Hf4PdCu in P4/mmm | LAK | mean density of states in a window of roughly ±0.2 eV centred on EF 0.706 states/eV per atom
cubic AuHf2Mo in Fm-3m | HSE06 | elastic constant C44 74.42 GPa | ν (Hill average) 0.328 | isotropic aggregate VP 4.178 km s⁻¹ | polycrystalline shear wave velocity 2.115 km s⁻¹ | elastic-constant Debye temperature TD 266.4 K
ε-indium(II) selenide | TASK | calculated band gap 1.5 eV [experimental value: band gap = 1.31 eV (4 K, near-band-edge photoluminescence peak)]
tetragonal LaTi2Zn in P4/mmm, lattice fixed to that of LaSc2Zn | HSE06 (remark: doubtful) | mean density of states in a window of roughly ±0.2 eV centred on EF 1.059 states/eV per atom
orthorhombic CdMg2Te4Zn in Pmm2 | GW (G0W0@HSE06) | calculated band gap 2.9 eV
trigonal Au2BaBi2Ca in P-3m1 | LDA (remark: without LO-TO splitting) | maximum zone-center phonon frequency (no LO-TO splitting) 194 cm^-1
tetragonal Al3GaIn4P8 in I-4m2 | PET-MAD-S 1.6+D3(BJ) (machine-learned potential) | elastic constant C44 49.86 GPa | ν (Hill average) 0.283 | HV (empirical estimate) 5.674 GPa | isotropic aggregate VP 5.620 km s⁻¹ | polycrystalline shear wave velocity 3.090 km s⁻¹ | elastic-constant Debye temperature TD 362.6 K
triclinic Ag2Br2HgI2 in P1, +1.5% equibiaxial strain in (010), other strain components zero | HSE06 | calculated band gap 2.3 eV
tetragonal AlCuInLiSe4 in I-4 | PBEsol+D3 | average electron effective mass 0.15 m_0
cubic C2GeN4 in Pn-3m, lattice fixed to that of SiC2N4 | HSE06 (remark: without LO-TO splitting) | maximum zone-center phonon frequency (no LO-TO splitting) 2686 cm^-1
orthorhombic GeMg3O in Imma | rev-vdW-DF2 (remark: doubtful: it includes the strain energy of another functional's geometry) | formation energy -1.2 eV/atom
tetragonal Au4CdNi in P4/mmm | PBEsol (remark: without LO-TO splitting) | maximum zone-center phonon frequency (no LO-TO splitting) 211 cm^-1
tetragonal AsCaLi in P4/nmm | HSE06 | calculated minimum direct band gap 1.836 eV
α-elemental tin in Fd-3m, biaxially strained by -0.5% in the (110) plane | LAK | mean density of states in a window of roughly ±0.2 eV centred on EF 0.034 states/eV per atom | E_strained − E_unstrained 0.471 meV per atom | average in-plane stress (tensile positive) -0.404 GPa
cubic AsRhSe in P213 | r2SCAN | maximum phonon frequency at Γ (simulation cell) 273.8 cm^-1
trigonal Li2HfCl6 (lithium hexachlorohafnate) in P-31m | HSE06+D3 (remark: without LO-TO splitting) | maximum zone-center phonon frequency (no LO-TO splitting) 334 cm^-1
hexagonal KLiS in P-6m2 | PBEsol | average electron effective mass 0.34 m_0
cubic Ag2CaIn in Fm-3m | HSE06 (remark: without LO-TO splitting) | maximum zone-center phonon frequency (no LO-TO splitting) 194 cm^-1
hexagonal P2RuW in P63/mmc | HSE06 | mean atomic volume 14 Å^3/atom
CsCl-type cobalt monosilicide, ε_[001] = -0.5%, uniaxial | PBEsol | calculated band gap 0.0 eV
tetragonal MgNa2SiTe4 in I-4 | rMGGAC | directionally averaged hole effective mass (harmonic mean) 0.625 m_0
AgHg2GaSe2S2 in Cm | HSE06 | mean atomic volume 26 Å^3/atom
Ti6N in P-31m, +0.5% biaxial strain in the (0001) plane | GFN1-xTB (tight binding) (remark: without LO-TO splitting) | maximum zone-center phonon frequency (no LO-TO splitting) 326 cm^-1
NbCu in Pmmn | PBEsol | bulk modulus K 174 GPa